DFT results

crystal; symmetry; system; functional; theoretical band gap [eV]; experiment
AgInGeTe4; I-4; -; HSE06 hybrid DFT; 1.22; -
InOF; P21/c; on the lattice of ScOF; HSE06 hybrid DFT; 2.98; -
Mg2Pb3S3Se2; R-3m; -2% biaxial strain in the (10-10) plane; HSE06 hybrid DFT; 0.96; -
tungsten(VI) dichloride dioxide (WO2Cl2); Pmc21; -; M08-SO; 5.98; WO2Cl2 (Cc): band gap = 2.8 eV (UV-vis diffuse reflectance)
chalcopyrite silver aluminium selenide; -; +2% uniaxial strain along [100]; HSE06 hybrid DFT; 2.31; unstrained AgAlSe2 (chalcopyrite, I-42d): band gap = 2.55 eV
phosphorus(V) fluoride (PF5); P63/mmc; at 0.5 GPa; DFT-LDA; 7.26; -
SSr2Te; R-3m; -; TASK; 3.08; -
As2CSr; R-3m; -; HSE06@PBE; 1.36; -
AlB2N2P; I-4m2; +1.5% uniaxial strain along [110]; sX-LDA; 1.69; -
Bi2Te3-type In2Te3; R-3m; -1.2% uniaxial strain along [0001]; HSEsol; 0.00; unstrained In2Te3 (α, F-43m): band gap = 1.2 eV (0 K)
AlGa2InS4Se2; P1; -; r2SCAN meta-GGA; 1.14; -
CuPt6Sc; P4/mmm; -; GGA-PBEsol; 0.00; -
BaClO2Sb; Cmcm; -; HSE06 hybrid DFT; 3.98; -
Ba2PbSSe3Sn; Pm; -; optPBE-vdW; 1.37; -
GeSe4Sr2; P21/m; -; v2-sregTM; 1.70; GeSe4Sr2 (Ama2): band gap = 2.0 eV (optical)
Mg2SeTe; I-42d; -; HSE06 hybrid DFT; 3.21; -
BaCuZr; P4/nmm; on the lattice of BaZrPt; GGA-PBEsol; 0.00; -
Ge2HfPd; P4/mmm; -; HSE06 hybrid DFT; 0.00; -
AgIn; Cmcm; -; HSE06 hybrid DFT; 0.00; -
Se3TeW2; P3m1; +3% biaxial strain in the (0001) plane; evGW0@r2SCAN; 0.79; -
cadmium diarsenide (CdAs2); I4122; -2.4% uniaxial strain along [110]; GLLB-SC; 0.34; unstrained CdAs2 (I4122): band gap = 1.0 eV (298 K)
Ba2LaO6Pd; Fm-3m; -; HSEsol; 0.00; -
Y2Cu2Te3S; Cm; -; HSE06 hybrid DFT; 1.27; -
AsAu2O8P; C2; +1.2% uniaxial strain along [010]; DFT-LDA; 1.84; -
CdF2H2O2Zn; Pm; -; mTASK; 4.54; -
HfSSe; P3m1; on the lattice of MoSSe; HSE06+D3(BJ); 0.00; -
HfIn2Pd; P4/mmm; -; vdW-DF3-opt1; 0.00; -
STeV; P3m1; on the lattice of SnSTe; PBEsol+DMFT; 0.00; -
NbSbTi2; Ama2; -; HSE06 hybrid DFT; 0.00; -
lead metaniobate (PbNb2O6); C2/m; -; WC; 2.63; -
Br5NiRb2; I4mm; on the lattice of Cs2NiBr5; HSE06 hybrid DFT; 1.13; -
AsBaCs; P4/nmm; on the lattice of CsBaP; r2SCAN0; 2.23; -